Simulation summary

Task: estimate the WC result for YInSe2 in R-3m.
Answer: hole mass (harmonic mean over directions) 0.207 m_e

Q: What does DD-PBE0+SOC give for Sc2In2GaN5 in R-3m?
A: The computed band gap is 2.51 eV.

Task: estimate the rVV10 result for monoclinic TlGaSSe in C2/m.
Answer: bulk modulus 26 GPa

Task: estimate the DFT-LDA result for rhombohedral PbBi2HfO6 in R3.
Answer: volume 15.3 Å³/atom

Q: What does r2SCAN meta-GGA give for MgAl2GeN4 in I-42m?
A: The static dielectric constant is 8.3.

Task: estimate the HSE06 hybrid DFT result for Sn4S3Se3Te2 in P3m1.
Answer: density of states within about 0.4 eV of the Fermi level 0.165 states/eV per atom

Task: estimate the AM05 result for trigonal Pb3Hg3Se5Te in P3m1.
Answer: formation energy -0.25 eV/atom

Task: estimate the PET-OMat-S (machine-learned potential) result for chalcopyrite silver gallium telluride (-3% biaxial strain parallel to (110)).
Answer: volume 30.7 Å³/atom
In the lab, unstrained AgGaTe2 (I-42d) shows a volume of 29.51 Å³/atom (diffraction).

Q: What does evGW0@r²SCAN give for orthorhombic LaYO3 (lanthanum yttrium oxide) in Imma?
A: The computed band gap is 5.87 eV.

Task: estimate the r2SCAN meta-GGA result for rhombohedral LaScSe2 in R3m.
Answer: density 5.806 g/cm³, mean distance to the nearest neighbour 2.810 Å, lattice constant a 3.984 Å, lattice constant c 21.34 Å and mean distance from the La site to its 6 nearest neighbours 3.072 Å

Task: estimate the DFT-LDA result for B2 PdAl (+2.4% biaxial strain parallel to (001), zero out-of-plane strain).
Answer: density of states within about 0.2 eV of the Fermi level 0.321 states/eV per atom, mean Fermi velocity 10.42 10⁵ m/s, energy relative to the unstrained cell 17.10 meV/atom and mean in-plane stress, positive in tension 7.956 GPa

Q: What does MACE-MPA-0 (machine-learned potential) give for Al2TaC3 in P-3m1 (+1% biaxial strain in the (10-10) plane)?
A: The volume is 10.6 Å³/atom.